At the r2SCAN meta-GGA level, trigonal hafnium monohydride [P-3m1, No. 164] shows a volume of 12.3 Å³ per atom.

According to r2SCAN meta-GGA, cubic Y3PS3 [Pm-3m, No. 221] has a volume of 24.4 Å³ per atom.

At the r2SCAN+rVV10 level, monoclinic BeCN2 [Pc, No. 7] shows a volume of 8.8 Å³ per atom.

At the r2SCAN meta-GGA level, trigonal ZrRh3Ga2 [P-3m1, No. 164] shows a volume of 14.9 Å³ per atom.

According to HSE06 hybrid DFT, tetragonal strontium hydride chloride [P4/nmm, No. 129] has a volume of 19.7 Å³ per atom. When it is measured, the volume is 19.55 Å³/atom (diffraction).

According to r2SCAN meta-GGA, trigonal potassium sodium hexafluorosilicate [P312, No. 149] has a volume of 15.1 Å³ per atom. Experimentally, KNaSiF6 (Pnma) has a volume of 13.94 Å³/atom (diffraction).

At the r2SCAN+D4 level, Ge2Te3I4 [R-3m] shows a volume of 35.9 Å³ per atom.

At the r2SCAN+rVV10 level, orthorhombic Ba2TaO3N [Immm, No. 71] shows a volume of 16.0 Å³ per atom.

At the r2SCAN+rVV10 level, orthorhombic BaPtS2 [Cmcm, No. 63] shows a volume of 25.4 Å³ per atom.

According to vdW-DF3-opt2, trigonal molybdenum sulfide selenide [P3m1, No. 156] has a volume of 18.9 Å³ per atom.

At the r2SCAN meta-GGA level, SrPt2Ga2 [P4/nmm] shows a volume of 19.8 Å³ per atom.

At the r2SCAN meta-GGA level, tetragonal Zr2TcRhSb2 [P-4m2, No. 115] shows a volume of 21.3 Å³ per atom.

According to r2SCAN meta-GGA, Ti5Ge3 [P63/mcm] has a volume of 16.0 Å³ per atom. Experiment gives it a volume of 16.06 Å³/atom (diffraction).

At the r2SCAN meta-GGA level, trigonal KSnBO3 [P-3m1, No. 164] shows a volume of 15.6 Å³ per atom.

At the r2SCAN+rVV10 level, tetragonal KIr2Te2 [I4/mmm, No. 139] (ISPIN = 1) shows a volume of 24.6 Å³ per atom.

According to r2SCAN meta-GGA, tetragonal AcRhSi [P4/nmm, No. 129] has a volume of 25.0 Å³ per atom.

According to r2SCAN+rVV10, cubic ordered Cs0.5Rb0.5F [Fm-3m, No. 225] has a volume of 21.1 Å³ per atom.

At the r2SCAN meta-GGA level, cubic MgNiZnSn [F-43m, No. 216] shows a volume of 16.2 Å³ per atom.

According to r2SCAN+rVV10, β-tellurium monoiodide [C2/m, No. 12] has a volume of 39.2 Å³ per atom. In the lab, it shows a volume of 37.97 Å³/atom (diffraction).

At the GGA-PBEsol level, cubic Th3Mg2C [P4132, No. 213] shows a volume of 24.1 Å³ per atom.

At the GGA-PBEsol level, trigonal Ni6Be5Si4 [P-3m1, No. 164] shows a volume of 10.7 Å³ per atom.

According to r2SCAN meta-GGA, trigonal CdTc2O6S2 [P-3m1, No. 164] has a volume of 20.6 Å³ per atom.

According to r2SCAN meta-GGA, trigonal NiSbTe [P3m1, No. 156] has a volume of 22.9 Å³ per atom.

At the HSE06 hybrid DFT level, Ga5P3Se2S [Pmm2] shows a volume of 22.2 Å³ per atom.

According to GGA-PBEsol, tetragonal dihafnium silicide [I4/mcm, No. 140] has a volume of 18.2 Å³ per atom.

According to r2SCAN meta-GGA, La2Pd2GeAs [P-6m2] has a volume of 22.8 Å³ per atom.

At the r2SCAN meta-GGA level, tetragonal YSn3As4 [I4/mmm, No. 139] shows a volume of 24.3 Å³ per atom.

At the r2SCAN+U level, orthorhombic CuNi2FeO4 [Cmmm, No. 65] shows a volume of 9.5 Å³ per atom.

According to r2SCAN meta-GGA, monoclinic RbHgF3 [P21, No. 4] has a volume of 25.1 Å³ per atom. Experiment gives RbHgF3 (Pm-3m) a volume of 17.86 Å³/atom (diffraction).

At the r2SCAN meta-GGA level, cubic PtHg4 [Im-3m, No. 229] shows a volume of 24.8 Å³ per atom. In the lab, it shows a volume of 23.67 Å³/atom (diffraction).

According to r2SCAN+rVV10, Ba2H [P-4m2] has a volume of 41.1 Å³ per atom.

According to r2SCAN meta-GGA, PrH2F [I4/mmm] has a volume of 10.9 Å³ per atom.